Calculations on In$_{2}$Al$_{4}$N$_{3}$As$_{3}$ [P3m1, no. 156] with DFT (PBEsol) yield a lowest ω$_{opt}$(Γ) (< 0 if imaginary) of 21.39 cm^-1.

With DFT (r2SCAN), we obtain for LiAuH2 [R-3m] (-1% uniaxial strain along [11-20]) a lowest ω$_{opt}$(Γ) (< 0 if imaginary) of 223.0 cm^-1.

Calculations on CaLa$_{2}$Te$_{3}$ [P$\bar{3}$m1, no. 164] (under +3.6% shear between [0001] and [1$\bar{1}$00]) with HSE03 yield a lowest ω$_{opt}$(Γ) (< 0 if imaginary) of 67.63 cm^-1.

Calculations on MnGaO$_{3}$ [P6$_{3}$/mmc, no. 194] with DFT (PBEsol) yield a lowest ω$_{opt}$(Γ) (< 0 if imaginary) of 87.78 cm^-1.

Calculations on LaHS$_{2}$ [P2$_{1}$/m, no. 11] (under uniaxial strain of -2% in the [100] direction) with hybrid DFT (HSE06) yield a lowest ω$_{opt}$(Γ) (< 0 if imaginary) of 68.99 cm^-1.

Calculations on NaAg4Br5 [I4/mmm] (-1.6% biaxial strain in the (001) plane) with DFT (r2SCAN) yield a lowest ω$_{opt}$(Γ) (< 0 if imaginary) of 21.45 cm^-1.

Calculations on Ti$_{2}$TaIr [P4$_{2}$/mmc, no. 131] with DFT (PBEsol) yield a lowest ω$_{opt}$(Γ) (< 0 if imaginary) of 115.1 cm^-1, a phonon-limited basal-plane resistivity at room temperature of 53.52 μΩ·cm, a ρ$_{c}$ (phonon-limited, 300 K) of 53.89 μΩ·cm, an electron-phonon coupling parameter of 0.636 and an electron mean free path at room temperature of 2.371 nm.

Calculations on Sr$_{2}$MgCrO$_{6}$ [I4/m, no. 87] with PET-MAD-S 1.6 (machine-learned potential) (remark: doubtful) yield a lowest ω$_{opt}$(Γ) (< 0 if imaginary) of 87.75 cm^-1.

With DFT (r2SCAN), we obtain for Zr$_{2}$CrAu [Fm$\bar{3}$m, no. 225] (remark: doubtful: a missing or small moment may come from starting with too little spin, or none) a lowest ω$_{opt}$(Γ) (< 0 if imaginary) of 132.4 cm^-1.

Calculations on Sn$_{2}$SiGe$_{3}$ [P3m1, no. 156] with optB88-vdW yield a lowest ω$_{opt}$(Γ) (< 0 if imaginary) of 41.22 cm^-1.

With DFT (r2SCAN), we obtain for Au2Ag8InSb [C2/m] (at 5 GPa) a lowest ω$_{opt}$(Γ) (< 0 if imaginary) of 55.39 cm^-1.

Calculations on MoRu [Pmma, no. 51] with DFT (r2SCAN) yield a lowest ω$_{opt}$(Γ) (< 0 if imaginary) of 38.25 cm^-1.

With GFN1-xTB (tight binding), we obtain for BN [Fmm2, no. 42] (under +4.5% shear between [001] and [100]) a lowest ω$_{opt}$(Γ) (< 0 if imaginary) of 634.9 cm^-1.

Calculations on V$_{4}$Nb [R$\bar{3}$m, no. 166] (pressurized to 12 GPa) with hybrid DFT (HSE06) yield a lowest ω$_{opt}$(Γ) (< 0 if imaginary) of 172.7 cm^-1.

In the lab, unstrained LaAlO3 (R-3c) shows a refractive index of 2 (at 1240 nm, spectroscopic ellipsometry). In the lab, unstrained LaAlO3 (perovskite, R-3c) shows an electronic permittivity of 4.51 (single crystal, FTIR reflectivity with factorized TO-LO fit). Calculations on rhombohedral LaAlO3 [R-3c] (-4.5% biaxial strain in the (0001) plane) with r2SCAN+D3(BJ)-ATM yield a lowest ω$_{opt}$(Γ) (< 0 if imaginary) of 157.9 cm^-1, a ⟨ε$_{∞}$⟩ of 4.465, a long-wavelength refractive index n$_{∞}$ averaged over polarisation directions of 2.113 and an extraordinary minus ordinary refractive index of -0.002.

Calculations on Ag$_{2}$CdGeTe$_{2}$Se$_{2}$ [C2, no. 5] ((100) plane strained biaxially by -0.75%) with PET-OMAD-S (machine-learned potential) yield a lowest ω$_{opt}$(Γ) (< 0 if imaginary) of 25.07 cm^-1.

With DFT (PBEsol), we obtain for Ti$_{2}$Zr$_{3}$WC$_{3}$ [P3m1, no. 156] a lowest ω$_{opt}$(Γ) (< 0 if imaginary) of -26.53 cm^-1.

Calculations on Na$_{2}$MgPbSe$_{4}$ [I$\bar{4}$, no. 82] (pressurized to 1 GPa) with DFT (PBEsol) (remark: doubtful: it relaxed to a cell whose proportions differ from the given one's by over 8%) yield a lowest ω$_{opt}$(Γ) (< 0 if imaginary) of 48.25 cm^-1.

Calculations on TaRhCoZn [I-4m2] (at 20 GPa) with MACE-MPA-0 (machine-learned potential) yield a lowest ω$_{opt}$(Γ) (< 0 if imaginary) of 149.5 cm^-1.

Calculations on O1-NiO$_{2}$ [P$\bar{3}$m1, no. 164] (under +1.5% shear between [11$\bar{2}$0] and [0001]) with HSE06+D3 yield a lowest ω$_{opt}$(Γ) (< 0 if imaginary) of 575.1 cm^-1.

Calculations on ordered Hf$_{0.25}$Zr$_{0.75}$GaSb [I4mm, no. 107] with PET-MAD-S 1.6 (machine-learned potential) yield a lowest ω$_{opt}$(Γ) (< 0 if imaginary) of 69.61 cm^-1.

With EAM (force field), we obtain for WPt$_{5}$ [P$\bar{6}$2m, no. 189] (under uniaxial strain of +2% in the [1$\bar{1}$00] direction) a lowest ω$_{opt}$(Γ) (< 0 if imaginary) of 47.41 cm^-1.

Calculations on LaZnSi [P6$_{3}$/mmc, no. 194] with DFT (r2SCAN) yield a lowest ω$_{opt}$(Γ) (< 0 if imaginary) of 102.4 cm^-1.

With DFT (r2SCAN), we obtain for Pb6Bi3IBr2 [C2/m] a lowest ω$_{opt}$(Γ) (< 0 if imaginary) of 18.77 cm^-1.

With DFT (r2SCAN), we obtain for MnAu$_{5}$ [P$\bar{6}$2m, no. 189] (pressurized to 3 GPa) a lowest ω$_{opt}$(Γ) (< 0 if imaginary) of 52.60 cm^-1.

With DFT (r2SCAN), we obtain for ordered Sr$_{0.5}$Ca$_{0.5}$PbO$_{3}$ [Pmc2$_{1}$, no. 26] (constrained to the SrCaTi$_{2}$O$_{6}$ lattice) a lowest ω$_{opt}$(Γ) (< 0 if imaginary) of 58.39 cm^-1, a ⟨ε$_{∞}$⟩ of 4.623 and a long-wavelength refractive index n$_{∞}$ averaged over polarisation directions of 2.150.

With EAM (force field), we obtain for Ti$_{3}$Mg$_{2}$ [R$\bar{3}$m, no. 166] ((0001) plane strained biaxially by -0.8%) a lowest ω$_{opt}$(Γ) (< 0 if imaginary) of 161.4 cm^-1.

Calculations on SOCl$_{2}$ [P2$_{1}$/m, no. 11] (pressurized to 2 GPa) with rVV10 yield a lowest ω$_{opt}$(Γ) (< 0 if imaginary) of 58.86 cm^-1.

With vdW-DF2, we obtain for TiAl3-type Pd$_{3}$In [I4/mmm, no. 139] (pressurized to 2.5 GPa) a lowest ω$_{opt}$(Γ) (< 0 if imaginary) of 111.2 cm^-1.

Calculations on In$_{3}$Ga$_{3}$As$_{2}$Sb$_{4}$ [Pmm2, no. 25] with DFT (r2SCAN) yield a lowest ω$_{opt}$(Γ) (< 0 if imaginary) of 33.95 cm^-1, a lattice thermal conductivity at room temperature, averaged over x, y and z of 9.027 W/(m K) and an orientation-averaged phonon thermal conductivity at room temperature for isotopically pure material of 9.094 W/(m K).

With DFT (r2SCAN), we obtain for Tl$_{2}$HSBr [P4mm, no. 99] (constrained to the Tl$_{2}$HSI lattice) a lowest ω$_{opt}$(Γ) (< 0 if imaginary) of -46.83 cm^-1, a ⟨ε$_{∞}$⟩ of 4.867 and a long-wavelength refractive index n$_{∞}$ averaged over polarisation directions of 2.206.

Calculations on Na$_{2}$SnTeO$_{6}$ [R3, no. 146] (under uniaxial strain of +1% in the [0001] direction) with DFT (PBEsol) yield a lowest ω$_{opt}$(Γ) (< 0 if imaginary) of 136.6 cm^-1, a ⟨ε$_{∞}$⟩ of 3.330, a long-wavelength refractive index n$_{∞}$ averaged over polarisation directions of 1.825 and an extraordinary minus ordinary refractive index of -0.228.